First-principles data

| Formula | Space group | Case | lab value | Method | Result |
|---|---|---|---|---|---|
| Cr2F5 | Fmmm | - | - | r²SCAN+U | formation energy -2.84 eV/atom |
| NaBaPdH3 | P63/mmc | - | - | DFT (PBE) | net magnetic moment 0.00 μB/atom |
| Li2EuSiO4 | I-42m | - | - | r²SCAN+rVV10 | density 4.90 g/cm³; cohesive energy 5.64 eV/atom |
| LiAlO2 | I41/amd | - | LiAlO2 (P41212): volume 10.52 Å³/atom (diffraction) | hybrid DFT (HSE06) | volume 7.7 Å³/atom |
| SrIBr | Pbcm | - | SrIBr (Pnma): optical gap 5.7 eV (78 K) | hybrid DFT (HSE06) | calculated least direct gap 4.82 eV |
| MnCrO3 | Pna21 | - | - | hybrid DFT (HSE06) | band gap by HSE06 1.60 eV |
| EuBi2O4 | R-3m | - | - | r²SCAN+rVV10 | density 8.51 g/cm³; cohesive energy 4.59 eV/atom; states at Fermi level 0.72 per eV per atom |
| K9Rh2O9 | C2/m | - | - | DFT (r2SCAN) | density 3.18 g/cm³; energy above competing phases 47 meV/atom; cohesive energy 3.47 eV/atom |
| MnCo4Al3 | Im-3m | - | - | DFT (PBE) | formation energy -0.46 eV/atom |
| Ba3Cd2Sb2Te2 | P-3m1 | - | - | hybrid DFT (HSE06) | calculated least direct gap 0.77 eV |
| TaPd6In | P4/mmm | - | - | DFT (r2SCAN) | bulk modulus 187 GPa |
| Pd2PtF6 | P42/mnm | - | - | DFT (r2SCAN) | largest atomic moment 1.31 μB; magnetisation 0.00 T |
| BPO4 | P-43n | gap: G0W0, wavelength: 157, thickness: 500 | - | G₀W₀@r²SCAN | calculated band gap by G0W0 to which the spectrum is moved 10.74 eV |
| cubic CsCaI3 | - | - | - | hybrid DFT (HSE06) | calculated least direct gap 5.08 eV |
| NaCaY2F9 | P63 | - | - | r²SCAN0 | calculated band gap 11.56 eV |
| Hg2Os2O7 | Fd-3m | - | - | DFT (r2SCAN) | largest atomic moment 1.00 μB; magnetisation 0.00 T; size of the spin polarisation at Fermi level 0.0 %; lead of parallel spins over the best other order -150 meV per magnetic atom |